First-principles data

Calculations on Ru_Fe in Ta₃FeS₆ [P6₃22, no. 182] (1/4 substitution) with PBEsol yield an electronic DOS in a window of about ±0.4 eV centered on the Fermi energy of 0.355 states/eV per atom, a spin polarisation of the electronic states near the Fermi level of 1.22 %, a total magnetic moment per cell of 1.623 μ_B and a maximum site-projected spin moment of 0.415 μ_B.
Calculations on v_S⁰ (site 3 of 4) in Zn₈S₄Se₃Te [P3m1, no. 156] (supercell size: 48 atoms, reference: pure elements) with r²SCAN+SOC (remark: doubtful: it includes the strain energy of another functional's geometry) yield an E_form of 4.14 eV.
With rVV10, we obtain for v_Se⁰ (site 2 of 4) in CrPSe₄ [P1̄, no. 2] (supercell size: 36 atoms) a total magnetic moment per cell of 18 μ_B and a maximum site-projected spin moment of 2.903 μ_B.
In the lab, ZnTe (cubic, F-43m) shows an electron affinity of 3.53 eV (298 K). With LDA, we obtain for zinc telluride(101̄0) surface [P6₃mc, no. 186] (film thickness 11.1 Å) an electron affinity of 3.97 eV.
Calculations on Zn_Si in Fe₃Al₂Si [P3̄m1, no. 164] (1/9 substitution) with BEEF-vdW (remark: doubtful: it includes the strain energy of another functional's geometry) yield a substitutional energy of 1.96 eV.
With HSE06, we obtain for HfW2TiO8 [Imm2] (remark: doubtful: it includes the strain energy of another functional's geometry) an E_f of -2.48 eV per atom.
With r2SCAN, we obtain for Bᵢ⁰ in TiNbZn₄ [F4̄3m, no. 216] (supercell size: 24 atoms) an electronic DOS in a window of about ±0.4 eV centered on the Fermi energy of 0.699 states/eV per atom.
With r2SCAN, we obtain for Ag₂GaAlO₄ [I4̄, no. 82] a calculated band gap of 0.79 eV.
With PBEsol, we obtain for Y_Mg⁰ in Mg₃Y₃PtCuZn [P3, no. 143] (supercell size: 27 atoms) an electronic DOS in a window of about ±0.4 eV centered on the Fermi energy of 0.777 states/eV per atom.
Calculations on H substituting for O in BaCu2O2 [I41/amd] (1 in 12) with r2SCAN yield a calculated maximum bandgap in the neighbourhood of the Fermi energy of 1.612 eV and a calculated occupied-unoccupied gap of 0.000 eV.
With r²SCAN+D4, we obtain for GaAlSb₂(110) surface [I4̄2d, no. 122] (film thickness 17.4 Å) an electron affinity of 4.01 eV.
Calculations on v_O⁰ (next to 1 Al and 1 Si) in CTAS (Ca₃Al₃Si₂TaO₁₄) (supercell size: 46 atoms) with PBEsol yield a calculated maximum bandgap in the neighbourhood of the Fermi energy of 3.443 eV and a calculated occupied-unoccupied gap of 3.443 eV.
Calculations on Ca_Mg⁰ in Ca₂MgAu [P4/mmm, no. 123] (supercell size: 32 atoms, reference: pure elements) with r2SCAN yield an E_form of 0.33 eV.
Calculations on Au₃Ag₂Bi₃ [P6₃/mcm, no. 193] with HSE06 yield an electronic DOS in a window of about ±0.4 eV centered on the Fermi energy of 0.334 states/eV per atom.
With r2SCAN, we obtain for Sr₂Pd₄Sn₃As [P4̄m2, no. 115] an electronic DOS in a window of about ±0.4 eV centered on the Fermi energy of 0.450 states/eV per atom.
Calculations on a neutral Ti vacancy in Ti2MoRh9 [P4/mmm] (48-atom cell, from the pure elements) with r2SCAN yield an E_form of 4.84 eV.
Measurements on BaBiO3 (C2/m) find a volume of 16.35 Å³/atom (diffraction). Calculations on monoclinic BaBiO3 [C2/m] with r2SCAN yield an atomic volume of 16.6 Å^3/atom.
Calculations on AgCuF₃(100) surface [Pnma, no. 62] (film thickness 5.5 Å) with PBEsol yield an average nearest-neighbor distance ⟨dNN⟩ of 1.970 Å and a height difference between the highest and lowest nuclei in the film of 4.535 Å.
Calculations on Heusler ErPd₂In(110) surface (film thickness 9.4 Å) with PBEsol yield a surface energy of 1.01 J/m^2.
With r2SCAN, we obtain for HfZr₃N₂(010) surface [Amm2, no. 38] (film thickness 3.8 Å) an electronic DOS in a window of about ±0.2 eV centered on the Fermi energy of 0.825 states/eV per atom.
Calculations on orthorhombic dimolybdenum carbide with WC yield an electronic DOS in a window of about ±0.4 eV centered on the Fermi energy of 0.579 states/eV per atom.
Calculations on Ti₅Ge(100) surface [Cmmm, no. 65] (film thickness 3.9 Å) with PBEsol yield an electronic DOS in a window of about ±0.2 eV centered on the Fermi energy of 1.469 states/eV per atom.
Calculations on LaMoO4 [I41/amd] with r²SCAN+rVV10 yield a net spin moment of 0.17 μB per atom.
Calculations on In_Sn in A15 Mo₃Sn (1/8 substitution) with r²SCAN+rVV10+SOC yield an electronic DOS in a window of about ±0.4 eV centered on the Fermi energy of 0.549 states/eV per atom.
With HSE06, we obtain for TiTaMoRh(110) surface [F4̄3m, no. 216] (film thickness 4.4 Å) a calculated band gap of 0.00 eV.
With PET-MAD-S 1.6 (machine-learned potential), we obtain for Mg₄Pd₅Au(110) surface [P4/mmm, no. 123] (film thickness 4.5 Å) a surface energy of 1.19 J/m^2.
Calculations on v_Al⁰ (site 4 of 4) in Rh₂Ni₅Al₇ [P2/m, no. 10] (supercell size: 28 atoms) with r2SCAN yield a mean radial shift ⟨Δr⟩ of the defect's first neighbours (negative if inward) of -0.018 Å and a largest displacement of a host atom of 0.068 Å.
Calculations on Co_Fe in Mn₃FeAl₄ [P4/mmm, no. 123] (1/4 substitution) with PBEsol (remark: doubtful) yield a total magnetic moment per cell of 24.38 μ_B.
Calculations on Ba₂Ca₂Cd₂AsPBi₂ [Cm, no. 8] with HSE06 yield an E_f of -0.96 eV per atom.
With r2SCAN, we obtain for Ca₄AuSnN₂(010) surface [Amm2, no. 38] (film thickness 3.5 Å) (remark: doubtful: the cells may differ in a second way, such as a distortion that only some of them made, so their differences needn't come from the stated change) an electronic DOS in a window of about ±0.2 eV centered on the Fermi energy of 0.504 states/eV per atom.
Calculations on Sn3Si5 [P3m1] with PBEsol yield an electronic DOS in a window of about ±0.4 eV centered on the Fermi energy of 0.219 states/eV per atom.
With r2SCAN, we obtain for SrCa₂N₂ [P3̄m1, no. 164] an E_f of -0.83 eV per atom.